| compound | space group | lab value | functional | remark | result |
|---|---|---|---|---|---|
| In₂Ca₂SrN₄ | No. 8 | - | r²SCAN | - | net spin moment 0.0 μB/atom |
| Sc₂NiO₄ | No. 91 | - | r2SCAN+U | - | calculated minimum direct energy gap 2.70 eV |
| Si2O3F2 | P321 | - | HSE | - | calculated minimum direct energy gap 8.48 eV |
| Mo₅P₃ | No. 62 | - | r2SCAN+rVV10 | - | volume per atom 14 Å^3/atom |
| SnTiO₂ | No. 166 | - | r2SCAN+U+rVV10 | - | volume per atom 14 Å^3/atom |
| MoTaC(311̄) surface | No. 12 | - | r²SCAN | - | surface energy σ 2.4 J/m2 |
| 1T-NbTe₂ | No. 164 | NbTe2 (C2/m): volume = 26.20 Å³/atom (diffraction) | r2SCAN+rVV10 | - | volume per atom 27 Å^3/atom |
| α-PbO2-type MnF₂ | - | MnF2 (P42/mnm): formation enthalpy = -795.5 kJ/mol (298 K) | r2SCAN+U+rVV10 | - | E_f -2.9 eV per atom |
| Al₂CuFe | No. 123 | - | r²SCAN | - | maximum on-site magnetic moment 1.30 μ_B; magnetization 0.00 T; absolute DOS spin polarization at E_F 0.00 %; E(lowest non-FM order) − E(FM) -88 meV per magnetic atom |
| Ga₂YLaO₆ | No. 15 | - | r²SCAN | - | calculated minimum direct energy gap 4.47 eV |
| NbLi₃O₃ | No. 194 | - | r²SCAN | - | calculated band-gap energy 0.3 eV |
| VRu2B | Cmce | - | r²SCAN | the magnetic order is undecided | net spin moment 0.0 μB/atom |